## KNbO3 [Amm2], at 10 GPa
DFT-r2SCAN results
volume: 12 Å3/atom
lab value: KNbO3 (Amm2) at ambient pressure: volume 12.94 Å³/atom (diffraction)

## monoclinic PtCo3Ge4 [C2/m, no. 12]
DFT-r2SCAN results
E_form: -0.1 eV per atom